Computed values

Calculations on monoclinic CrTaN$_{2}$ (space group Cm) with PBEsol (remark: not the ground state) yield an energy of formation of -0.60 eV per atom. With LDA, we obtain for orthorhombic HfZrWN$_{3}$ (space group Imm2) (remark: doubtful: it includes the strain energy of another functional's geometry) an energy of formation of -1.76 eV per atom. With PBE, we obtain for monoclinic Y$_{2}$In$_{2}$Sc$_{4}$AlGa$_{3}$N$_{12}$ (space group C2) an energy of formation of -0.88 eV per atom. Calculations on tetragonal VMn$_{7}$CN (space group P4/mmm) with r2SCAN (remark: doubtful: it includes the strain energy of another functional's geometry) yield an energy of formation of 0.10 eV per atom. In experiments on FeTe2 (Pnnm), the formation enthalpy is -17.3 kcal/mol (ε, 298 K). With LDA, we obtain for marcasite FeTe$_{2}$ (space group Pnnm) (remark: doubtful: it includes the strain energy of another functional's geometry) an energy of formation of -0.30 eV per atom. Calculations on orthorhombic Hf$_{3}$Nb$_{5}$N$_{8}$ (space group Amm2) with r2SCAN yield an energy of formation of -1.52 eV per atom. With PW91, we obtain for hexagonal Pd$_{6}$Si$_{2}$Ge (space group P$\bar{6}$) (remark: doubtful: it includes the strain energy of another functional's geometry) an energy of formation of -0.61 eV per atom. With r2SCAN, we obtain for monoclinic SnPbSi$_{4}$Ge$_{6}$ (space group Cm) (remark: doubtful: it includes the strain energy of another functional's geometry) an energy of formation of 0.09 eV per atom. With LDA, we obtain for orthorhombic Cs$_{2}$CdClF$_{3}$ (space group Immm) (remark: doubtful: it includes the strain energy of another functional's geometry) an energy of formation of -2.35 eV per atom. Calculations on cubic Hf$_{2}$Mn (space group Fd$\bar{3}$m) with PBEsol yield an energy of formation of -0.12 eV per atom. With PET-OMat-S (machine-learned potential), we obtain for a sheet of HfZrV2S3Se5 an energy of formation of -1.06 eV per atom. Experiment gives PtAl (P213) a formation enthalpy of -199.9 kJ/mol (quoted from the de Boer and Pretorius compilations). With PBEsol, we obtain for B20 PtAl (space group P213) (remark: doubtful: it includes the strain energy of another functional's geometry) an energy of formation of -1.04 eV per atom.